DFT results

Formula  Space group  expt.  Method  Volume [Å3/atom]
RbKO  F-43m  -  DFT-PBEsol  23.1
FH2LiSr  P4mm, #99  -  DFT (r2SCAN)  11.0
LiCl3·2H2O  P1  -  r2SCAN+rVV10  15.1
B3NbRu  Cmcm, #63  -  DFT-PBEsol  9.3
Li2NO2V  Cmcm, #63  -  r2SCAN+rVV10  11.0
FNTh  P4/nmm, #129  -  r2SCAN+rVV10  15.9
LiMgN  P4/nmm, #129  -  rev-vdW-DF2  9.4
BBe2LiS4  I-4, #82  -  DFT (r2SCAN)  14.5
NaCu2S2  R-3m  -  r2SCAN+rVV10  17.7
F4HgSb  P1, #1  -  DFT (r2SCAN)  19.4
CaGeO3  R-3, #148  CaGeO3 (Pnma): volume 10.32 Å³/atom (diffraction)  hybrid DFT (HSE06)  11.6
F6MnSn2  P1, #1  -  DFT (r2SCAN)  15.4